DFT results

compound  symmetry  expt.  functional  mean atomic volume [Å³/atom]
orthorhombic Ag2SO4  Fddd  volume 13.40 Å³/atom (diffraction)  r2SCAN meta-GGA  14
Sn3PbSe4  Pm-3m  -  AM05  27
TaFe3  Fm-3m  -  DFT (PBEsol)  12
In6Ga2Te3Se5  Pm  -  MACE-MPA-0+D3(BJ) (machine-learned potential)  30
Ti2TaNbSi8  Pm  -  WC  14
ScInAl2O6  Cm  -  MACE-MPA-0+D3(BJ) (machine-learned potential)  12
ilmenite-type LiTaO3  R-3  LiTaO3 (R3c): volume 10.57 Å³/atom (293 K, diffraction)  MACE-MPA-0+D3(BJ) (machine-learned potential)  11
K2NaTaNb2O9  Pm  -  MACE-MPA-0+D3(BJ) (machine-learned potential)  13
LuYO3  Cm  -  MACE-MPA-0 (machine-learned potential)  14
CsTlP2S6  Imm2  -  MACE-MPA-0 (machine-learned potential)  31
Li2In2Ta3NbN8  C222  -  SevenNet-0 (machine-learned potential)  11
TlInS2  I222  TlInS2 (P63/mmc): volume 23.63 Å³/atom (diffraction)  PET-OMat-S (machine-learned potential)  27